First-principles data

HSE12 predicts that Sc2TiTe4 (space group Cmmm, #65) has a total magnetic moment per atom of 0.26 Bohr magnetons per atom. LDA gives TiMnTe4 (space group P-3m1, #164) a total magnetic moment per atom of 0.38 Bohr magnetons per atom. PBEsol+SOC predicts that PtNO2F6 (space group Cmmm) has a total magnetic moment per atom of 0.05 Bohr magnetons per atom. LDA gives Mo3Rh2Co (space group P-6m2, #187) a total magnetic moment per atom of 0.06 Bohr magnetons per atom. LDA predicts that L12 PtNi3 has a total magnetic moment per atom of 0.57 Bohr magnetons per atom. In the lab, it shows a saturation moment per atom of 0.415 μB (Cu3Au type, 0 K, ordered state). HSE06 predicts that LiCrSe2 (space group R3m, #160) has a total magnetic moment per atom of 0.75 Bohr magnetons per atom. LDA+SOC gives MnCo4Al2In (space group Pmmm) a total magnetic moment per atom of 0.54 Bohr magnetons per atom. BEEF-vdW predicts that Nb3Fe (space group C2/m, #12) has a total magnetic moment per atom of 0.14 Bohr magnetons per atom. mBEEF predicts that FeCo2Ga (space group Fm-3m, #225) (ε_biax = +1.6% in the (001) plane) has a total magnetic moment per atom of 1.26 Bohr magnetons per atom. Experimentally, unstrained FeCo2Ga (Fm-3m) has a saturation moment per atom of 1.292 μB. SOGGA11 gives CuAu-I-type MnNi a total magnetic moment per atom of 2.20 Bohr magnetons per atom. PBEsol gives FeIr3 (space group P4/mmm, #123) a total magnetic moment per atom of 0.00 Bohr magnetons per atom. HSE12s gives TaVPt6 (space group Cmmm, #65) (ε_biax = +1.6% in the (001) plane) a total magnetic moment per atom of 0.23 Bohr magnetons per atom.